DFT results

formula, symmetry, case, method, ΔHf [eV/atom], expt.
BiMg4AlTe4, R3m, -, r2SCAN meta-GGA, -0.83, -
Bi2Te2Se, P-3m1, -, r2SCAN+D4, -0.31, "Bi2Te2Se (R-3m): formation enthalpy -101.6 kJ/mol, or -0.2106 eV/atom (powder, 298 K, EMF of concentration cells)"
monoclinic K2MgI4, No. 4, -, r2SCAN+rVV10, -1.45, -
V5CoB12, P6/mmm, -, r2SCAN meta-GGA, -0.64, -
Ce3O5F2, R-3m, no spin, r2SCAN meta-GGA, -3.76, -
paramontroseite VO2, -, -, r2SCAN+U, -2.41, V2O4 (lenoblite): formation enthalpy -1435 kJ/mol (298 K)
hexagonal Pu(OH)3, No. 173, -, r2SCAN+rVV10, -1.95, -
tetragonal Sr2CuH6, No. 139, -, r2SCAN meta-GGA, -0.42, -